First-principles data

With r2SCAN with spin–orbit coupling, we obtain for Zn2PtNi5 [Cmmm] a platinum orbital moment m_orb for S ∥ a of 0.057 μB and an orbital moment of Pt for c-axis magnetisation of 0.046 μB. Calculations on EuK4P2S8 [Ibam] with r2SCAN with spin–orbit coupling yield a magnetocrystalline anisotropy coefficient of 0.017 MJ/m³ and a magnetocrystalline anisotropy energy of 0.041 meV per magnetic atom. With r2SCAN, we obtain for the 197Au Mössbauer spectrum of La2Au2Sn [P4/mbm] a ΔEQ(Au) of 2.32 mm/s, an EFG tensor eigenvalue Vzz for Au of 21.5 ×10²¹ V/m² and an asymmetry parameter η of the Au EFG tensor of 0.33. Calculations on orthorhombic perovskite caesium calcium iodide with r2SCAN+rVV10 and r2SCAN yield an electron polaron effective mass of 2.5 m_e. With r2SCAN, we obtain for Au4Sc3Ge2Si2 [Immm] an EFG tensor eigenvalue Vzz for Au of -8.40 ×10²¹ V/m², an asymmetry parameter η of the Au EFG tensor of 0.29, a magnitude of CQ(Au) of 111 MHz, a highest NQR transition frequency for Au of 56.3 MHz and an EFG tensor eigenvalue Vzz for Ge of 5.58 ×10²¹ V/m². With r2SCAN with HSE06 band edges, we obtain for F_O in Pt3ZnO6 [Cmmm] (on the 4j site with fractional coordinates 0, 0.15, 0.5) (remark: further charges may be stable) a N_unpaired (q = -1) of 2. With r2SCAN with spin–orbit coupling, we obtain for V3Ti [Cmcm] an orbital moment μL of Ti with magnetisation parallel to [2 −1 0] of -0.006 μB. With r2SCAN, we obtain for KCu2S2O10H2 [C2/m] an E_above_hull of 32 meV/atom and a cohesive energy (E_coh) of 4.10 eV atom⁻¹. Calculations on orthorhombic PtSi [Pnma] with PBE0 yield a formation energy of -0.79 eV atom⁻¹. Experimentally, it has a formation enthalpy of -120 kJ/mol (298.15 K). Calculations on single-layer Bi2Se3/Nb(110) with r2SCAN+rVV10 with HSE06 band edges (remark: the sheet didn't stay whole; this method failed a lab check: a barrier's change between two contacts, against spectra) yield an n-type barrier height of -0.74 eV. With HSE06 with spin–orbit coupling, we obtain for holes in AlVO4 [P-1] (remark: The holes are so heavy that they may hop rather than move in bands, which the calculation assumes) a maximum power factor divided by relaxation time at 600 K of 7.3 ×10¹⁰ W/(m K² s) and a maximum power factor divided by relaxation time at 900 K of 7.9 ×10¹⁰ W/(m K² s). With r2SCAN with spin–orbit coupling, we obtain for Co2ZnAl [Fm-3m] an orbital moment μL of Co with magnetisation parallel to [1 1 −1] of 0.028 μB, an orbital moment μL of Al with magnetisation parallel to [1 1 −1] of -0.003 μB, an orbital moment μL of Co with magnetisation parallel to [1 −1 0] of 0.033 μB and an orbital moment μL of Al with magnetisation parallel to [1 −1 0] of 0.001 μB.